Simulation summary

[GFN1-xTB (tight binding)] In4N3P (R3m, No. 160): volume = 19.6 Å³ per atom
[PET-OMat-S (machine-learned potential)] alpha-caesium perrhenate, at 2 gigapascals: volume = 20.8 Å³ per atom
[PBEsol] Pb3Cd2S5 (I4/mmm, No. 139): volume = 23.5 Å³ per atom
[HSE06] HfTaAg (P4/nmm, No. 129): volume = 19.0 Å³ per atom
[MACE-MPA-0 (machine-learned potential)] HfZrFe7 (Cm, No. 8): volume = 13.8 Å³ per atom
[optPBE-vdW] Ag2RuBr6 (R-3, No. 148): volume = 27.7 Å³ per atom
[AM05] Hf3Zr3CoBi2 (P-62m, No. 189): volume = 21.0 Å³ per atom
[GFN1-xTB (tight binding)] δ′-dititanium nitride (I41/amd, No. 141), under biaxial strain of +1.5% in the (110) plane: volume = 12.4 Å³ per atom; vs measured: unstrained Ti2N (I41/amd): volume = 12.58 Å³/atom (diffraction)
[PBEsol] GaAl4NAs4 (Imm2): volume = 20.0 Å³ per atom
[SevenNet-0 (machine-learned potential)] Ni4CoAl5 (P4/mmm, No. 123): volume = 11.9 Å³ per atom
[r²SCAN] Cu3AsSe4 (Amm2, No. 38): volume = 21.7 Å³ per atom
[SevenNet-0 (machine-learned potential)] TiPtAu7 (Imm2, No. 44) (remark: doubtful: it relaxed to a cell whose proportions differ from the given one's by over 8%): volume = 17.5 Å³ per atom
[r²SCAN] Ge3Si3N8 (R3, No. 146), +1.5% [0001] uniaxial strain: volume = 10.5 Å³ per atom
[GFN1-xTB (tight binding)] SbB3N4 (Cm, No. 8): volume = 9.3 Å³ per atom
[MACE-MPA-0 (machine-learned potential)] orthorhombic distrontium germanide (Pnma, No. 62): volume = 33.6 Å³ per atom; vs measured: volume = 33.67 Å³/atom (diffraction)
[PET-MAD-S 1.6 (machine-learned potential)] Cu2ZnO4 (I41/a), -2.4% biaxial strain in the (001) plane: volume = 9.4 Å³ per atom
[SG4] Ga5N4P (I-4m2, No. 119), under biaxial strain of +0.5% in the (001) plane: volume = 12.8 Å³ per atom
[HSE06+D3(BJ)] C6H4BCl3N2Se (C2/m), at 1.5 GPa: volume = 12.9 Å³ per atom; vs measured: C6H4BCl3N2Se (C2/m) at ambient pressure: volume = 14.43 Å³/atom (296 K, diffraction)
[PET-OMat-S (machine-learned potential)] WPt2Co (Cmcm, No. 63), at 2 gigapascals: volume = 14.2 Å³ per atom
[PBEsol] FeNbF6 (Fm-3m, No. 225), at 4.5 gigapascals: volume = 15.2 Å³ per atom; vs measured: FeNbF6 (R-3) at ambient pressure: volume = 14.92 Å³/atom (diffraction)
[LDA] LaCoIr (Imma, No. 74), at 5 gigapascals: volume = 16.2 Å³ per atom
[r²SCAN] μ-Nb7Co6: volume = 14.1 Å³ per atom
[PBEsol] Sc2CrNi9 (P4/mmm), +1% uniaxial strain along [001]: volume = 11.7 Å³ per atom
[PET-OMAD-S (machine-learned potential)] Sr2Zn3Al (P-6m2), +1% biaxial strain in the (11-20) plane: volume = 24.9 Å³ per atom
[mBEEF] CdSiO3 (R-3c): volume = 9.2 Å³ per atom; vs measured: CdSiO3 (P21/c): volume = 12.62 Å³/atom (293 K, diffraction)
[MS0] Co2AlSi2 (P-3m1, No. 164): volume = 12.0 Å³ per atom
[PBEsol] Pd7Au2 (P-31m, No. 162): volume = 15.1 Å³ per atom
[LDA] Ga2Al4Sb3As3 (P3m1): volume = 25.1 Å³ per atom
[r²SCAN] WTa4 (C2/m, No. 12): volume = 17.6 Å³ per atom
[PET-OMat-S (machine-learned potential)] CoPtNi (P3m1, No. 156), under biaxial strain of -1.5% in the (11-20) plane: volume = 12.5 Å³ per atom
[rev-vdW-DF2] Lu2S3 (R-3m), +2% biaxial strain in the (0001) plane: volume = 25.6 Å³ per atom
[PBEsol] BaPrAlO4 (I4mm, No. 107): volume = 13.0 Å³ per atom